Simulation summary

Formula  Space group  experiment  Method  Remark  ω_max(Γ) [1/cm]
hexagonal sodium carbonate  #194  Na2CO3 (C2/m): highest zone-centre phonon 1425 cm⁻¹ (film, 80 K, infrared absorption)  HSE06 hybrid DFT  without LO-TO splitting  1500